Within r2SCAN+D3(BJ), a sheet of InGaSSe (P63mc) (1 layer) (remark: doubtful: it includes the strain energy of another functional's geometry) is found to have a ΔHf of -0.62 eV per atom.
Within rVV10, the (110) face of clausthalite (PbSe) (t_film = 6.6 Å) is found to have an electron work function of 4.59 eV.
In experiments on AlN (P63mc), the ionisation energy is 9.5 eV (air-exposed epitaxial film, unchanged after sputter and anneal, synchrotron ARUPS). The (0001) surface of layered hexagonal AlN (P63/mmc) (10.5 Å film) was studied in DFT (PBEsol), where its valence band maximum below the vacuum level equals 5.40 eV.
Experiment gives bulk SiO2 (amorphous, fused silica) a band gap of 9.0 eV (298 K). Within HSE06 hybrid DFT, the (100) face of low cristobalite (SiO2) (t_film = 10.1 Å) is found to have a computed band gap of 4.22 eV.
The (10-10) face of magnesium telluride MgTe (P63mc) (t_film = 4.0 Å) was studied in DFT (PBE), where its valence band maximum below the vacuum level equals 5.76 eV.
Within HSE06@PBE, a two-dimensional crystal of WSeTe (P-3m1) (thickness 1 layer) (remark: doubtful) is found to have a valence band maximum below the vacuum level of 5.44 eV.
Within DFT-LDA, Ni6Al2In7 (R3) (remark: doubtful: it includes the strain energy of another functional's geometry) is found to have a ΔHf of -0.22 eV per atom.
Within DFT (PBEsol), the (100) face of cobalt hafnium silicide Co2HfSi2 (I4/mmm) (t_film = 5.5 Å) is found to have a surface energy σ of 2.87 J/m^2.
Within DFT (PBEsol), the (010) face of lead zinc oxide PbZnO2 (P21/m) (t_film = 5.5 Å) is found to have a valence band maximum below the vacuum level of 5.19 eV.
Within PBE+D3(BJ), a two-dimensional crystal of titanium vanadium telluride TiVTe4 (P2/m) (2-layer slab) is found to have a magnetization M of 0.20 μB per atom.
Within DFT (PBEsol), the (11-20) surface of Hf2N2S (P63/mmc) (5.3 Å film) is found to have a valence band maximum below the vacuum level of 6.30 eV.
Measurements on BN (hexagonal (h-BN), P63/mmc) find a smallest direct gap of 6.4 eV (film, 300 K, photocurrent spectroscopy). The (110) face of zinc-blende BN (t_film = 9.0 Å) was studied in HSEsol, where its computed Eg^dir equals 4.114 eV.
Within DFT (PBEsol), a neutral niobium self-interstitial in niobium phosphide NbP (I41md) (36-atom host supercell) is found to have a maximum host-atom displacement of 1.622 Å.
Within SevenNet-l3i5 (machine-learned potential), the neutral titanium vacancy (site 1 of 3) in titanium aluminum oxide Ti3AlO6 (R3) (40-atom simulation cell, with respect to the elemental phases) is found to have an E_form of 1.85 eV.
Within DFT (PBEsol), the (100) face of palladium tin germanide Pd2SnGe (Pmn21) (t_film = 7.1 Å) (remark: doubtful: it includes the strain energy of another functional's geometry) is found to have a surface energy σ of 1.36 J/m^2.
Within HSE06 hybrid DFT, a two-dimensional crystal of Sb2Te3 (R-3m) (2-layer slab) is found to have a computed Eg^dir of 0.611 eV.
The (010) surface of Si2CGe (Cm) (3.4 Å film) was studied in PBEsol+D3(BJ), where its electron affinity equals 4.04 eV.
Within r2SCAN meta-GGA, the (010) surface of Na6ZnGe2 (C2/m) (5.2 Å film) is found to have a density of states within about 0.2 eV of the Fermi energy of 0.235 states/eV per atom.
A two-dimensional crystal of Sb2S3 (Pnma) (thickness 1 layer) was studied in PBE+D3(BJ), where its electron affinity equals 4.21 eV.
The (001) face of hafnium telluride HfTe2 (Fd-3m) (t_film = 14.1 Å) was studied in DFT (PBE) (remark: doubtful: it includes the strain energy of another functional's geometry), where its surface energy σ equals 0.34 J/m^2.
Within PBE+D3(BJ), Si substituting for P in Cd2PI (R3m) (1 in 7) is found to have a length of lattice vector a of 4.364 Å, a lattice constant c of 22.76 Å, an average distance from the dopant site to its 4 nearest neighbors of 2.538 Å and a ΔV/V (per-atom volumes) of 0.513 %.
Within HSEsol, Ge3Si (Cm) is found to have a computed band gap of 0.81 eV.
Within GFN1-xTB (tight binding), arsenic substituting for selenium in NbWS3Se (P3m1) (dopant: As, 25%) is found to have a density of states within about 0.4 eV of the Fermi energy of 0.697 states/eV per atom.
Within DFT (PBEsol), Zn2SnSiN4 (Pc) is found to have a B0 of 174 GPa.
A neutral Zr vacancy (site 1 of 3) in ZrSiC2 (P3m1) (36-atom cell) was studied in DFT (PBEsol) (remark: doubtful: the moment doesn't fit the electron count, so bands are partly filled on this k-mesh), where its total spin magnetic moment of the cell equals 1.872 Bohr magnetons and its maximum atom-resolved spin moment equals 0.370 Bohr magnetons.
Within DFT-LDA, gallium substituting for tin (next to 1 Ge and 3 Sn) in GeSn3 (P2/m) (dopant: Ga, 16.7%) is found to have a density of states within about 0.4 eV of the Fermi energy of 0.266 states/eV per atom.
Within r2SCAN+D3(BJ), the indium gallium sulfide InGaS2 (P3m1) is found to have a hole effective mass (harmonic mean over directions) of 0.355 m_e.
A two-dimensional crystal of orthorhombic GeS (3-layer slab) was studied in GLLB-SC (remark: doubtful), where its effective mass of electrons equals 1.66 m_e.
Within PET-OMAD-S (machine-learned potential), In4SbPAs2 (Pm) is found to have a V/N of 29.0 Å³ per atom.
The (11-20) face of hafnium zirconium nitride HfZrN2 (P-6m2) (t_film = 7.9 Å) was studied in DFT (PBEsol), where its electron work function equals 3.90 eV.
A neutral ruthenium antisite on the copper site in intermetallic RuCuAl2 (P4/mmm) (32-atom host supercell) was studied in DFT (PBE), where its average outward movement of the atoms coordinating the defect site equals -0.019 Å and its maximum host-atom displacement equals 0.143 Å.
TiNbN2 (P-6m2) was studied in MACE-MPA-0 (machine-learned potential), where its ΔHf equals -1.28 eV per atom.